Simulation summary

[DFT (r2SCAN)] YInTa2O8 (space group P2): atomic volume = 12.5 A^3/atom
[DFT (PBEsol)] Al2Ti (space group I4_1/amd), (100) biaxial strain, ε = -0.8%: atomic volume = 15.4 A^3/atom [lab value: unstrained Al2Ti (Cmmm): volume = 16.09 Å³/atom (diffraction)]
[hybrid DFT (HSE06)] CdF2 (space group Pnma), +1% biaxial strain in the (010) plane: atomic volume = 12.6 A^3/atom [lab value: unstrained CdF2 (Fm-3m): volume = 13.03 Å³/atom (diffraction)]
[MACE-MPA-0 (machine-learned potential)] CoPd2PtTe6 (space group R-3): atomic volume = 23.7 A^3/atom
[optB86b-vdW] Sn4SSe3 (space group C2/m), -1.6% uniaxial strain along [001]: atomic volume = 26.3 A^3/atom
[DFT (r2SCAN)] CaTe (space group Pm-3m), 0.5 GPa: atomic volume = 29.8 A^3/atom [lab value: CaTe (Fm-3m) at ambient pressure: volume = 31.93 Å³/atom (diffraction)]
[DFT (r2SCAN)] As3KMn4 (space group P4/mmm): atomic volume = 22.4 A^3/atom
[DFT (PBEsol)] TiAuAl (space group P63/mmc), -1.5% biaxial strain in the (10-10) plane: atomic volume = 15.7 A^3/atom